With HSE06, we obtain for AgGaMgTe$_{3}$ in C222$_{1}$ a theoretical band-gap energy of 1.7 eV.
Experiment gives In0.25Ga0.75N (alloy, wurtzite, P63mc) a band gap of 2.71 eV (film, spectroscopic ellipsometry). With TASK, we obtain for luzonite-type Ga$_{3}$InN$_{4}$ a theoretical band-gap energy of 1.9 eV.
With r2SCAN, we obtain for BiCu$_{5}$Y$_{12}$ in Immm a theoretical band-gap energy of 0.0 eV.
Calculations on SmCrB4 in Pbam with HSE06 (remark: 4f levels left out) yield a theoretical band-gap energy of 0.0 eV.
Calculations on Ag$_{7}$B$_{24}$CuO$_{40}$ in P1 with an optimally tuned hybrid with spin-orbit coupling yield a theoretical band-gap energy of 4.6 eV.
Calculations on AlBiCl$_{4}$Te in I$\bar{4}$ with HSE06 yield a theoretical band-gap energy of 2.9 eV.
Experiment gives Ti2O3 (R-3c) a band gap of 0.1 eV (corundum, earlier experiment). With r²SCAN+rVV10, we obtain for corundum-type Ti2O3 in R-3c a theoretical band-gap energy of 0.0 eV.
With HSE06, we obtain for IrO$_{6}$Sc$_{2}$ in P4$_{2}$/mnm a theoretical band-gap energy of 1.5 eV.